Calculated properties

Compound  Space group  Functional  Result  experimental value
ordered Ga0.25Al0.75N  P-43m, cubic  r2SCAN meta-GGA  calculated VBM–CBM gap 4.00 eV  Ga0.25Al0.75N (alloy, wurtzite, P63mc): band gap = 5.25 eV (film, 300 K, deep-UV photoluminescence)
SnSi5C6  P3m1, trigonal  GW (G0W0@PBEsol)  calculated minimum vertical band gap 3.377 eV  -